VRu$_2$Si (P4/mmm)
functional: SCAN+rVV10
density of electronic states g(E) within roughly 0.2 eV on either side of the Fermi level: 0.641 states/eV per atom
average Fermi velocity: 3.918 10⁵ m/s

B$_3$PAsSb (Imm2)
functional: OFR2
directionally averaged hole effective mass (harmonic mean): 0.237 m_e

Ba$_2$ScTaO$_6$ (I4/mmm), in the unit cell of Ba$_2$YTaO$_6$
functional: DD-r2SCANH
theoretical E$_g$: 5.33 eV
experimental value: unstrained Ba2ScTaO6 (Fm-3m): band gap 4.66 eV (powder, diffuse reflectance)

Ti$_2$Ge (Fmmm)
functional: DFT-PBEsol
ρ$_{calc}$: 5.929 g/cm^3
average nearest-neighbor distance: 2.595 Å
mean interatomic distance between titanium and its 9 nearest neighbouring atoms: 2.770 Å